Compound; Space group; Theory; Result; measured
trigonal magnesium molybdate; P3_121; G0W0 with the Bethe-Salpeter equation (from r2SCAN); "computed optical gap E_opt from G_0W_0 plus the Bethe-Salpeter equation 4.55 eV; lowest zero-momentum exciton energy EX (G0W0/BSE) 4.57 eV; computed exciton binding energy included in the optical gap 3.34 eV"; MgMoO4 (C2/m): optical gap = 4.97 eV (the energy at which the edge's Urbach tails converge, from 100 to 500 K, by optical absorption, on a single crystal)
SrLaVO4; I4mm; HSE06; Eg (HSE06) 1.98 eV; -
orthorhombic Hg2ThF6; Ibam; r2SCAN+rVV10; net magnetic moment μ 0.00 Bohr magnetons per atom; -
monoclinic NiTaO4; P2/c; derived from a Pourbaix diagram (r2SCAN+U, with tabulated energies of ions and oxides); maximum Pourbaix decomposition energy per Ni atom at pH 0 from 1.23 to 1.8 V 1.40 eV; -
rhombohedral MnInGaO4; R3m; r2SCAN+U; E_f -2.04 eV per atom; -
orthorhombic K3CuS2; Ibam; HSEsol; cell volume per atom 30.0 Å³/atom; -
triclinic BaCu2CdC6N6; P1; a learned potential, which relaxed it where DFT didn't; "volume after relaxation with a machine-learning potential only 19.78 Å³/atom; MLFF formation energy at the MLFF-optimized geometry 0.073 eV per atom; energy above the hull after geometry optimization with a machine-learning force field alone 306 meV/atom"; -
rhombohedral BaMg4SnAs2; R-3m; HSE06; computed smallest valence-to-conduction band separation at the same k-point 0.79 eV; -
rhombohedral KNbO3; R3m; PBE; "mass per unit volume 4.45 g/cc; E_coh 5.97 eV per atom"; KNbO3 (Amm2): density = 4.59 g/cm³ (298 K)
orthorhombic CdCrF5; Immm; r2SCAN+U; cell volume per atom 14.2 Å³/atom; -
Ti2Ni3Si; P63/mmc; PBE; net magnetic moment μ 0.00 Bohr magnetons per atom; -
monoclinic Li2ZrBr4Cl2; Cc; r2SCAN; E_f -1.82 eV per atom; -